| Crystal | Space group | Case | measured | Method | Calculated smallest direct gap [eV] |
|---|---|---|---|---|---|
| orthorhombic ZnGeN2 | Pna21 | +3% biaxial strain in the (001) plane | ZnGeN2 (Pna21): band gap = 3.4 eV (vapor-liquid-solid grown, photoluminescence) | HSE06@PBE | 2.908 |
| MgScGaO4 | R3m, #160 | - | - | r2SCAN | 3.920 |
| Rh2O3(II)-type indium oxide | - | +1% biaxial strain in the (001) plane | unstrained In2O3 (cubic, Ia-3): band gap = 2.8 eV | PBE0@PBE | 3.059 |
| ordered Sc0.75In0.25N | Pmmm, #47 | +3% shear strain between [100] and [010] | - | PBEsol0 | 2.388 |
| HfZrGe2O8 | I-4, #82 | -1.5% biaxial strain in the (001) plane | - | HSE06@PBE | 6.113 |
| MgZn3S2Se2 | P3m1, #156 | -0.75% uniaxial strain along [0001] | - | HSE06 | 2.606 |
| NaAu7O4 | C2/m | - | - | PBEsol0 | 2.346 |
| ordered Mg0.25Zn0.75O | P3m1, #156 | +4.5% uniaxial strain along [0001] | Mg0.25Zn0.75O (alloy, wurtzite, P63mc): band gap = 3.8 eV (film, 300 K, optical absorption) | GW (G₀W₀@PBEsol) | 2.292 |
| ScAlO3 | R3c | +1.6% biaxial strain in the (0001) plane | - | LDA | 4.767 |
| BaSrHfSnO6 | Pmmm, #47 | +1.6% uniaxial strain along [010], other dimensions held | - | r2SCAN | 4.138 |
| potassium metaphosphate | R3m, #160 | at 2 GPa | - | RPBE | 3.564 |
| SiO2 | P6222 | +2% biaxial strain in the (10-10) plane | unstrained SiO2 (P42/mnm): optical gap = 8.75 eV (single crystal, 290 K, optical absorption threshold) | rVV10 | 5.316 |